DFT results

Calculations on tetragonal VRu₂Rh₈Ir in No. 123 with r2SCAN yield a net moment of 0.0 μB per atom.
Calculations on tetragonal Cu₂ZnO₂ in No. 139 with r2SCAN yield an energy of formation of -0.8 eV per atom.
Calculations on triclinic Na₁₄Cu₇Ti₅Sn₂O₂₈ in No. 2 with r²SCAN+U yield a bulk modulus of 111 GPa.
With HSE06, we obtain for zircon-type LuVO4 in I41/amd a volume of 13 Å³ per atom. In the lab, LuVO4 (I41/amd) shows a volume of 12.80 Å³/atom (298 K, diffraction).
With r2SCAN, we obtain for the tetragonal CaPb₅ (113) surface in No. 123 a work function of 3.6 eV.
Calculations on orthorhombic BeTiGeO₅ in No. 62 with r2SCAN yield a density of 4.42 g/cm³, an energy above competing phases of 184 meV/atom and a cohesive energy of 5.82 eV/atom.
Calculations on tetragonal AlC₂P in No. 115 (temperature: 300, grain: 20) with Boltzmann equation in r²SCAN yield a mean lattice thermal conductivity at 300 K by the Boltzmann equation in r2SCAN of 279.39 W/(m K), a lattice thermal conductivity in its worst direction at 300 K by the Boltzmann equation in r2SCAN of 241.96 W/(m K), a ratio of the best direction's lattice thermal conductivity to the worst's at 300 K by the Boltzmann equation in r2SCAN of 1.23, a mean width of the phonons, as a share of their frequency, at 300 K by the Boltzmann equation in r2SCAN of 0.20 %, a share of the lattice thermal conductivity that is tunnelling between modes at 300 K by the Boltzmann equation in r2SCAN of 0.00 % and a mean lattice thermal conductivity in r2SCAN at 300 K in grains of 20 nm of 30.4 W/(m K).
Calculations on the rhombohedral bismuth antimonide (112̄0) surface in No. 160 with r²SCAN+rVV10 yield a surface energy of 0.7 J/m².
With r2SCAN, we obtain for half-Heusler LiAlGe a volume of 18 Å³ per atom. Experimentally, it has a volume of 17.81 Å³/atom (293 K, diffraction).
With r2SCAN, we obtain for Ba4Si4O11 in P21 a volume of 17 Å³ per atom.
Calculations on trigonal ordered Sr₀.₅Ca₁.₅AlSi₃ in No. 164 with r2SCAN yield a volume of 22 Å³ per atom.
Calculations on 3R-tungsten(IV) selenide in No. 160 with an optimally tuned hybrid (PBE-based) yield a tuned share of exact exchange at short range of 3.1 % and a spread of the Wannier function that it's tuned on of 4.38 Å².
With r2SCAN, we obtain for spinel magnesium scandium sulfide a shear modulus of 29 GPa and a Young's modulus of 78 GPa.
With r²SCAN+rVV10, we obtain for trigonal CsFe₃Te₃ in No. 147 a largest atomic moment of 3.06 μB, a magnetisation of 0.00 T and a lead of parallel spins over the best other order of -39 meV per magnetic atom.
With r2SCAN, we obtain for monoclinic ordered Hf₀.₃Ti₀.₇O₂ in No. 13 (gap: HSE06, wavelength: 589, thickness: 500) a theoretical Kane energy of the transition across the least direct gap of 0.00 eV.
With r2SCAN, we obtain for the orthorhombic RuBeSi (100) surface in No. 43 a surface energy of 2.3 J/m².
Calculations on ZnAl2SnAs4 in I-4 (temperature: 300, bands: hse06, carriers: electrons, doping: 19) with strained cells' stresses (r²SCAN) yield a longitudinal modulus, as AMSET was given it of 123 GPa.
Calculations on alpha-antimony tritelluride with r²SCAN+D4 yield a net moment of 0.0 μB per atom.
With r2SCAN, we obtain for the hexagonal V₃MoN₄ (404̄1) surface in No. 187 a surface energy of 3.0 J/m².
Calculations on monoclinic ordered Rb₀.₅Na₀.₅MoO₂ in No. 10 with r²SCAN+U yield a bulk modulus of 105 GPa.
Calculations on tetragonal Th₂BiTe in No. 123 with r²SCAN+rVV10 (remark: with spin-orbit coupling) yield an energy above competing phases of 34 meV/atom.
Calculations on monoclinic CoVO₄ in No. 9 with r²SCAN+U with independent particles and r²SCAN+U's gap yield a spread of the onset of absorption between polarisations of 0.04 eV and an electronic permittivity by independent particles of 9.60.
With r2SCAN, we obtain for rhombohedral lutetium tungstate in No. 167 an electronic permittivity of 2.67, a lowest optical vibration at Γ of 29 cm⁻¹ and a highest vibration at Γ, with the longitudinal shift of 1022 cm⁻¹.
With isotropic Eliashberg theory in PBEsol, we obtain for WMo3Re4 in Pmm2 a superconducting temperature by isotropic Eliashberg theory of 15.8 K.
With r2SCAN, we obtain for Zr3S2 in P63/mmc a shear modulus of 65 GPa and a Young's modulus of 169 GPa.
Calculations on the tetragonal Li₂Zn₃GeP₄ (110) surface in No. 111 with r2SCAN yield a surface energy of 0.7 J/m².
Calculations on the (110) surface of TlCuZn2As2S6 in I-42m with r2SCAN (remark: may be polar) yield a surface energy of 0.4 J/m².
Calculations on the trigonal Hg₇Ge₅F₁₈ (101̄0) surface in No. 150 with r²SCAN+D4 (remark: perhaps lowered by a distortion) yield a surface energy of 0.2 J/m².
Calculations on tetragonal Sr₂RhPd₃Ge₄ in No. 115 with r2SCAN yield a net moment of 0.0 μB per atom.
With HSE06, we obtain for orthorhombic SrCu₂O₄ in No. 65 an energy of formation of -1.2 eV per atom.
With LDA, we obtain for tetragonal Ti₂V₂W₃Zn in No. 123 a net moment of 0.0 μB per atom.
Calculations on trigonal BeAlAsTe in No. 156 (temperature: 300) with r2SCAN yield a lattice thermal conductivity in its best direction at 300 K by the Boltzmann equation in r2SCAN of 55.91 W/(m K), a mean lattice thermal conductivity with one isotope of each element at 300 K by the Boltzmann equation in r2SCAN of 56.86 W/(m K), a share of the heat-carrying phonons' scattering that is by four-phonon collisions at 300 K by the Boltzmann equation in r2SCAN of 10.8 %, a free path beyond which half of the heat is carried at 300 K by the Boltzmann equation in r2SCAN of 178.6 nm, a lattice thermal conductivity along a at 300 K by the Boltzmann equation in r2SCAN of 55.91 W/(m K) and a lattice thermal conductivity along b at 300 K by the Boltzmann equation in r2SCAN of 55.91 W/(m K).